{"compound": "ZrFeCo4", "space_group": "F-43m", "system": "Al substituting for Fe, 1 in 4", "method": "DFT-PBEsol", "density of states within about 0.4 eV of the Fermi level [states/eV per atom]": 1.259, "spin polarisation near the Fermi level [%]": -56.80, "net spin moment of the cell [μB]": 24.98, "largest spin moment on one atom [μB]": 2.781}
{"compound": "Sn2Ge2SSe7", "space_group": "Pm", "system": "neutral Se-on-Sn antisite (next to 1 S and 5 Se), 24-atom cell", "method": "HSE06+D3(BJ)", "theoretical widest gap near the Fermi level [eV]": 0.788, "theoretical gap between filled and empty levels [eV]": 0.788}
{"compound": "Zr2TiSi2", "space_group": "P4/mbm, no. 127", "method": "DFT-PBEsol", "lowest optical phonon at the zone centre (negative if imaginary) [cm⁻¹]": 126.5}
{"compound": "W2TiMoTe8", "space_group": "P3m1, no. 156", "system": "neutral missing tungsten atom (site 2 of 2), 36-site supercell", "method": "r²SCAN+rVV10", "mean outward shift of the defect site's first shell of neighbours [Å]": -0.028, "largest shift of a host atom [Å]": 0.051}
{"compound": "hafnium diantimonide", "space_group": "I4/mcm, no. 140", "method": "DFT-PBEsol", "volume [Å³ per atom]": 23, "measured": "HfSb2 (Pnnm): volume 24.00 Å³/atom (diffraction)"}
{"compound": "Ba2SrFeSn2O9", "space_group": "P3m1, no. 156", "method": "MS-PBEl", "magnetic moment [μB per atom]": 0.3}
{"compound": "Zn3V2O8", "space_group": "Cmce", "system": "Re substituting for Zn (site 2 of 2), 1 in 6", "method": "LDA+U", "remark": "doubtful: the moment doesn't fit the electron count, so bands are partly filled on this k-mesh", "net spin moment of the cell [μB]": 0.606, "largest spin moment on one atom [μB]": 0.302}
{"compound": "Ta5Se2", "space_group": "I4/mmm, no. 139", "system": "ultrathin sheet, 2 monolayers", "method": "r²SCAN+D3(BJ)", "cleavage energy [J/m²]": 0.8}
{"compound": "Fe4CoPdNi2", "space_group": "Pm", "system": "neutral Fe-on-Co antisite (site 2 of 2), 48-atom cell", "method": "DFT-PBEsol", "density of states within about 0.4 eV of the Fermi level [states/eV per atom]": 0.878, "spin polarisation near the Fermi level [%]": -51.80, "net spin moment of the cell [μB]": 85.52, "largest spin moment on one atom [μB]": 2.811}
{"compound": "Cd4Zn4S5Te3", "space_group": "P3m1, no. 156", "method": "DFT-HSE06", "remark": "doubtful", "theoretical widest gap near the Fermi level [eV]": 0.630}
{"compound": "Ta3MoSi2C6", "space_group": "P3m1, no. 156", "method": "PBEsol+DMFT", "largest lasting moment of a d shell in the paramagnet [μB]": 0.282, "largest instantaneous moment of a d shell [μB]": 1.750}
{"compound": "Ti2As", "space_group": "P31m", "system": "Hf substituting for Ti (11-fold site), 1 in 18", "method": "r²SCAN+D3(BJ)+SOC", "density of states within about 0.4 eV of the Fermi level [states/eV per atom]": 0.927}
{"compound": "Ir4Co2Ru3", "space_group": "Immm", "method": "DFT-PBEsol", "density of states within about 0.4 eV of the Fermi level [states/eV per atom]": 1.050, "energy of mixing from Ir4Co5 and Ir4Ru5 in the I4/mmm structure [meV/atom]": 9.770}
{"compound": "Sc4RuCu2Zn", "space_group": "R-3m, no. 166", "system": "neutral copper-on-ruthenium antisite, 32-site supercell", "method": "DFT-r2SCAN", "mean outward shift of the defect site's first shell of neighbours [Å]": 0.030, "largest shift of a host atom [Å]": 0.034}
{"compound": "eta-manganese(II) nitride", "space_group": "I4/mmm, no. 139", "method": "DFT-HSE06", "remark": "not the ground state; doubtful: it includes the strain energy of another functional's geometry", "formation energy [eV per atom]": -0.1, "measured": "formation enthalpy -204.2 kJ/mol (tetragonal)"}
{"compound": "MoSn4S10", "space_group": "C2/m", "system": "sheet, 2 layers", "method": "DFT (LDA)", "density of states within about 0.2 eV of the Fermi level [states/eV per atom]": 0.339, "spin polarisation near the Fermi level [%]": 19.49, "largest spin moment on one atom [μB]": 0.678}
{"compound": "zinc metagermanate ilmenite", "system": "substitutional copper impurity at the germanium site, sublattice concentration 1/8", "method": "B1WC", "theoretical widest gap near the Fermi level [eV]": 1.767, "theoretical gap between filled and empty levels [eV]": 0.000, "net spin moment of the cell [μB]": 1, "largest spin moment on one atom [μB]": 0.603}
{"compound": "CaAg2", "space_group": "Imma, no. 74", "system": "neutral silver-on-calcium antisite, 24-site supercell", "method": "DFT-r2SCAN", "mean outward shift of the defect site's first shell of neighbours [Å]": -0.046, "largest shift of a host atom [Å]": 0.124}
{"compound": "ZrPt3S2Se6", "space_group": "P3m1, no. 156", "system": "neutral interstitial lithium atom, 36-site supercell", "method": "rev-vdW-DF2", "density of states within about 0.4 eV of the Fermi level [states/eV per atom]": 0.282}
{"compound": "A15-type V3Ge", "method": "r²SCAN+SOC", "density of states within about 0.4 eV of the Fermi level [states/eV per atom]": 1.195}
{"compound": "Hf3Mn2Fe(110)", "space_group": "P4/mmm, no. 123", "system": "thickness t = 8.8 Å", "method": "DFT-HSE06", "density of states within about 0.2 eV of the Fermi level [states/eV per atom]": 0.424, "spin polarisation near the Fermi level [%]": -8.44, "largest spin moment on one atom [μB]": 3.613}
{"compound": "Ti2Ru4PtAl3(11-20)", "space_group": "R3m, no. 160", "system": "thickness t = 6.4 Å", "method": "HSE12", "remark": "doubtful: it includes the strain energy of another functional's geometry", "surface energy [J/m²]": 2.8}
{"compound": "TaCr2", "space_group": "I41/amd", "method": "DFT-PBEsol", "theoretical band gap [eV]": 0.0}
{"compound": "α-zirconium diiodide", "system": "ultrathin sheet, 2 monolayers", "method": "rVV10", "electron effective mass [electron masses]": 0.67}
{"compound": "ZrTa5Mo6", "space_group": "C2/m, no. 12", "method": "r²SCAN+SOC", "density of states within about 0.4 eV of the Fermi level [states/eV per atom]": 0.899}
{"compound": "RuRhCoAl(11-20)", "space_group": "P3m1, no. 156", "system": "thickness t = 4.1 Å", "method": "DFT-HSE06", "theoretical band gap [eV]": 0.0}
{"compound": "Y3Cu2In3", "space_group": "P-62m, no. 189", "method": "DFT-HSE06", "remark": "doubtful: it includes the strain energy of another functional's geometry", "formation energy [eV per atom]": -0.5}
{"compound": "CaNi2In2", "space_group": "C2/m", "method": "PET-OMat-S (machine-learned potential)", "lowest optical phonon at the zone centre (negative if imaginary) [cm⁻¹]": 108.5}
{"compound": "Sc4PS4(110)", "space_group": "I4/m, no. 87", "system": "thickness t = 17.3 Å", "method": "DFT-PBEsol", "theoretical band gap [eV]": 0.0}
{"compound": "Cr2FeGaN", "space_group": "P4/mmm", "system": "neutral Fe-on-Ga antisite, 30-atom cell", "method": "PBEsol+DMFT", "largest lasting moment of a d shell in the paramagnet [μB]": 2.539, "largest instantaneous moment of a d shell [μB]": 2.796}
{"compound": "Y3Pd12Ag", "space_group": "P4/mmm, no. 123", "method": "DFT-r2SCAN", "lattice constant a [Å]": 4.075, "lattice constant c [Å]": 16.16}
{"compound": "Y2RhPd", "space_group": "P4/mmm, no. 123", "system": "neutral missing yttrium atom, 32-site supercell", "method": "HSE03", "density of states within about 0.4 eV of the Fermi level [states/eV per atom]": 0.480}